formula & symmetry & functional & remark & E_form [eV per atom] & experimental value \\
\hline
InSi2VO8 & I-4m2 & vdW-DF-C09 & - & -2.32 & - \\
hexagonal SnKSb & P63mc, #186 & PET-OMAD-S+D3(BJ) (machine-learned potential) & - & -0.35 & - \\
GaSb (gallium(III) antimonide) & - & RPBE & - & -0.20 & formation enthalpy = -41.9 kJ/mol \\
hexagonal ScGaLu2S6 & P-6m2, #187 & MACE-MPA-0 (machine-learned potential) & - & -1.55 & - \\
Mg2ZnO3 & Immm & SevenNet-l3i5 (machine-learned potential) & - & -2.24 & - \\
tetragonal RuVZrSi2 & I-4m2, #119 & PBEsol & - & -0.64 & - \\
monoclinic ordered Hf0.25Zr0.5Ti0.25Si & Pm, #6 & PBE & doubtful: it includes the strain energy of another functional's geometry & -0.85 & - \\
hexagonal Pd2Si (dipalladium silicide) & P-62m, #189 & MACE-MPA-0 (machine-learned potential) & - & -0.69 & formation enthalpy = -240 kJ/mol (298 K) \\
Ba2MnS3 & P-6 & SevenNet-0 (machine-learned potential) & doubtful: it relaxed to a cell whose proportions differ from the given one's by over 8% & -1.39 & - \\
SnH4 & Cmcm & PBEsol & - & 0.16 & - \\
Mn5Co4Pd & P4/m & PBEsol & - & 0.04 & - \\
tetragonal ordered Cs0.5Rb0.5PbCl3 & P4/mmm, #123 & PBEsol & - & -1.52 & - \\
orthorhombic ordered Hf0.5Ti0.5WSi4 & Amm2, #38 & r²SCAN & doubtful: it includes the strain energy of another functional's geometry & -0.18 & - \\
AuIn4 & Ccce & LDA & - & -0.11 & - \\
trigonal RhIr & P-3m1, #164 & MACE-MPA-0 (machine-learned potential) & - & 0.05 & - \\
monoclinic Pd5CoGe2Si & Pm, #6 & PBE & - & -0.43 & - \\
Cr9Ag2CuO16 & P-4m2 & PBE+U & - & -1.93 & - \\
HfRu2NiSi4 & Pm & r²SCAN & - & -0.46 & - \\
SnPbSi2O8 & Pmmm & PBE & - & -1.61 & - \\
In3Ga5Sb8 & P3m1 & PET-MAD-S 1.6 (machine-learned potential) & - & -0.21 & - \\
NaMgAlO3 & C2/c & PBEsol & - & -2.32 & - \\
rhombohedral Ti5C2N3 & R-3m, #166 & PBEsol & - & -1.55 & - \\
monoclinic ordered PtNiGe0.5Si1.5 & Pm, #6 & LDA & doubtful: it includes the strain energy of another functional's geometry & -0.58 & - \\
hexagonal Ir3Ta3Ge2Si & P-6, #174 & r²SCAN & doubtful: it includes the strain energy of another functional's geometry & -0.53 & - \\